Computed values

Compound	Space group	System	observed	Method	Result
Sn3AuSe2	P4/nmm	-	-	HSE	calculated bandgap energy 0.00 eV
Cr7MnSr16Sb8O48	I4/m	-	-	r²SCAN+U	heat of formation -2.60 eV atom⁻¹
Mn12Sm2P7	P-6	-	-	r²SCAN	shear modulus 75 GPa; elastic modulus (E) 175 GPa
GaNaO2	Pbca	sodium self-interstitial (Na_i)	-	r²SCAN	binding energy Eb of one inserted Na atom -1.19 eV; ΔV on adding one Na atom 17.6 Å³; insertion voltage for a single Na atom -1.19 V; change in the cell's net magnetic moment due to a single sodium interstitial 0.00 μB
defect chalcopyrite SnHg2Se4	-	-	-	HSE	total magnetic moment per atom 0.00 μB per atom
UPt3	P63/mmc	-	bulk modulus = 208 GPa (hexagonal, adiabatic, approximate)	r²SCAN	incompressibility 204 GPa
NbPtSi	Pnma	-	-	r²SCAN	heat of formation -0.86 eV atom⁻¹
InAg3La12Ge4S28	P3	-	-	r²SCANh	volume per atom 23.5 A^3/atom
MoHfGe	Pnma	(001) face	-	GGA-PBEsol	vacuum work function 4.39 eV
AlGa10CdHf4	P4mm	-	-	r²SCAN+rVV10	total magnetic moment per atom 0.00 μB per atom
Mo8Eu4RbCs3O32	C2	-	-	r²SCAN	heat of formation -2.49 eV atom⁻¹
Mn	I-43m	-	volume = 12.21 Å³/atom (298 K, diffraction)	r²SCAN	volume per atom 14.3 A^3/atom
Mg2Ni3P	R-3m	-	-	r²SCAN	heat of formation -0.48 eV atom⁻¹
Pb16Zn4Ti3SnNb8O48	Cm	-	-	G0W0 with spin-orbit coupling	calculated bandgap energy 3.23 eV
Ti3Te4	C2/m	-	-	r²SCAN	total magnetic moment per atom 0.57 μB per atom
GdLaO2	R-3m	(0001) face, sites: 1	-	the study of adsorption in the RPA (on RPBE's orbitals and r²SCAN's structures)	ΔE_ads of CO at the RPA level -2.11 eV